Calculated properties

| formula | symmetry | functional | remark | result | measured |
|---|---|---|---|---|---|
| IrPdSn2 | P-3m1 | r2SCAN+rVV10 | - | density 11.35 g/cm³; energy relative to competing phases 9 meV/atom; cohesive energy (E_coh) 5.14 eV atom⁻¹; D(EF) 0.39 per eV per atom | - |
| BiAsTe3 | P21/m | r2SCAN+rVV10 | - | elongation of the Wulff polyhedron 1.05; ECS flatness 1.51; percentage of total facet area from the dominant form in the equilibrium morphology 28 %; weighted surface energy γ̄ (Wulff shape) 0.30 J/m^2; energy of formation for a particle 5 nanometres in size -0.001 eV atom⁻¹; sphericity of the equilibrium crystal shape 0.92 | - |
| La3Si2 | R-3 | r2SCAN meta-GGA | the magnetic order is undecided | net magnetic moment μ 0.45 μB/atom | - |
| NbSb | P4/n | r2SCAN meta-GGA | - | density 8.28 g/cm³; energy relative to competing phases 85 meV/atom; cohesive energy (E_coh) 4.76 eV atom⁻¹; D(EF) 0.52 per eV per atom | - |
| BaSr2Mg2Cu2As2P2 | P-31m | HSE06 hybrid DFT | - | average volume per atom 23.5 Å³ per atom | - |
| MoO2 | Pnma | r2SCAN meta-GGA | - | average volume per atom 10.8 Å³ per atom | MoO2 (P21/c): volume = 10.83 Å³/atom (diffraction) |
| LiLa2VO6 | R-3 | HSE06 hybrid DFT | - | calculated Eg^dir 3.50 eV; density 6.25 g/cm³; energy relative to competing phases 94 meV/atom | - |
| Hg2Mo3Br8 | P-1 | r2SCAN+rVV10 | - | modulus of elasticity in shear 6 GPa; Young's modulus (Y) 16 GPa | - |
| Zr2Fe3Al | P63/mmc | r2SCAN meta-GGA | - | average volume per atom 15.3 Å³ per atom | - |
| GaAlAs2O8 | P-31m | HSE06 hybrid DFT | - | calculated band-gap energy 3.95 eV | - |
| In4Bi3Te | P4mm | r2SCAN+rVV10 | - | formation enthalpy -0.10 eV atom⁻¹ | - |
| LiHoTe2 | R-3m | r2SCAN meta-GGA | - | bulk modulus K 35 GPa | - |
| AgAuSe | P21/m | r2SCAN meta-GGA | - | average volume per atom 22.4 Å³ per atom | - |
| ScPt2In | P63/mmc | r2SCAN meta-GGA | - | bulk modulus K 151 GPa | - |
| AgGe10O16 | C2 | r2SCAN meta-GGA | - | density 5.74 g/cm³; cohesive energy (E_coh) 4.76 eV atom⁻¹; D(EF) 0.055 per eV per atom | - |
| Ba7I2F12 | I4/mmm | r2SCAN meta-GGA | - | calculated Eg^dir 4.54 eV | - |
| NaMgScMoO6 | C2 | HSE06 hybrid DFT | - | calculated band-gap energy 3.83 eV | - |
| LiMo3Re3Te8 | P1 | r2SCAN+rVV10 | - | modulus of elasticity in shear 24 GPa; Young's modulus (Y) 63 GPa | - |
| Bi2Ti4O11 | C2/c | r2SCAN+rVV10 | - | bulk modulus K 129 GPa | - |
| Na4RuIr3Si4 | P-42m | r2SCANh | - | net magnetic moment μ 0.00 μB/atom | - |
| (10-1)-oriented Mg4NbV4P15O48 surface | P1 | r2SCAN+U | may be polar | surface energy γ 1.25 J/m^2 | - |
| Lu15W8MoO48 | P1 | r2SCAN meta-GGA | - | calculated band-gap energy 1.11 eV | - |
| (110)-oriented Be6PbGe5P12 surface | P1 | r2SCAN meta-GGA | may be polar | surface energy γ 1.12 J/m^2 | - |
| Cu7Zr16N16Se12 | R3m | r2SCAN meta-GGA | - | formation enthalpy -1.47 eV atom⁻¹ | - |
| (11-26)-oriented TlBa2TaO6 surface | R-3 | r2SCAN meta-GGA | - | surface energy γ 1.10 J/m^2 | - |
| SrCdHf2O6 | P42/nmc | r2SCAN meta-GGA | - | formation enthalpy -3.22 eV atom⁻¹ | - |
| Ti4Ni2C3 | P-3m1 | r2SCAN meta-GGA | the magnetic order is undecided | net magnetic moment μ 0.00 μB/atom | - |
| perovskite SmInO3 | - | r2SCAN meta-GGA | - | modulus of elasticity in shear 65 GPa; Young's modulus (Y) 173 GPa | - |
| (061)-oriented NaSi6N4 surface | Cc | r2SCAN meta-GGA | may be polar | surface energy γ 1.60 J/m^2 | - |
| NaFe12As6 | P-31m | r2SCAN meta-GGA | - | weighted surface energy γ̄ (Wulff shape) 0.86 J/m^2; percentage of total facet area from the dominant form in the equilibrium morphology 58 %; ECS flatness 1; elongation of the Wulff polyhedron 1.44; sphericity of the equilibrium crystal shape 0.89; energy of formation for a particle 5 nanometres in size 0.009 eV atom⁻¹ | - |
| (010)-oriented Mg2Zn5O7 surface | Cc | r2SCAN meta-GGA | on (010), nearest to O and Zn | DFT-r2SCAN reaction barrier for H2 dissociation starting from the free molecule and clean surface 0.03 eV; energy barrier for H2 dissociation from the molecularly adsorbed state (r²SCAN) 0.23 eV; ETS for H2 dissociation in r2SCAN 0.03 eV | - |
| Sr2PtGeO6 | R-3 | HSE06 hybrid DFT | - | calculated band-gap energy 1.81 eV | - |